Computed values

| Crystal | Symmetry | Case | lab value | Theory | Remark | Highest Γ-point phonon frequency [1/cm] |
|---|---|---|---|---|---|---|
| CsNaCrCl<sub>6</sub> | P312 | - | - | SevenNet-0 (machine-learned potential) | without LO-TO splitting | 310 |
| RhPt<sub>2</sub>Sn | P4/mmm | - | - | DFT-PBEsol | without LO-TO splitting | 203 |
| CaCl<sub>4</sub> | P-1 | on the lattice of SrCl4 | - | DFT-r2SCAN | without LO-TO splitting | 378 |
| Tl<sub>3</sub>SbS<sub>3</sub> | Cm | - | Tl3SbS3 (R3m): highest zone-centre phonon = 326 cm⁻¹ (powder, 77 K, infrared absorption) | DFT-r2SCAN | without LO-TO splitting | 291 |
| ordered AlAs<sub>0.8</sub>Sb<sub>0.2</sub> | R3m | on the lattice of Ga5As4Sb | - | GFN1-xTB (tight binding) | without LO-TO splitting | 337 |
| TaMoVCrC<sub>2</sub> | P4mm | -2% uniaxial strain along [110] | - | PET-OMat-S (machine-learned potential) | without LO-TO splitting | 683 |
| K<sub>2</sub>ScInO<sub>4</sub> | P2/m | - | - | SevenNet-0 (machine-learned potential) | without LO-TO splitting | 497 |
| InGaB<sub>2</sub>N<sub>3</sub>Sb | Cm | - | - | DFT-PBEsol | without LO-TO splitting | 1267 |
| Nb<sub>5</sub>Zn | Cmmm | - | - | DFT-PBEsol | without LO-TO splitting | 236 |
| SrGa<sub>4</sub>O<sub>7</sub> | C2/c | +1.5% uniaxial strain along [010], other dimensions held | - | DFT-r2SCAN | without LO-TO splitting | 816 |
| Sr<sub>2</sub>PtCu<sub>3</sub> | R-3m | - | - | DFT-HSE06 | without LO-TO splitting | 156 |
| NiCu<sub>2</sub>Sn<sub>2</sub> | P-6m2 | - | - | DFT-HSE06 | without LO-TO splitting | 238 |
| Ti<sub>2</sub>VPd | P4<sub>2</sub>/mmc | - | - | DFT-HSE06 | without LO-TO splitting | 334 |
| H4GeNCl3 | R3 | at 2 GPa | - | PBEsol+D3(BJ) | without LO-TO splitting | 3265 |
| Al<sub>4</sub>GeO<sub>8</sub> | C2/m | - | - | MACE-MPA-0 (machine-learned potential) | without LO-TO splitting | 835 |
| 3R-LaCuO<sub>2</sub> | - | - | highest zone-centre phonon = 652 cm⁻¹ (3-layer polytype, powder, Raman) | PBEsol+U | without LO-TO splitting | 638 |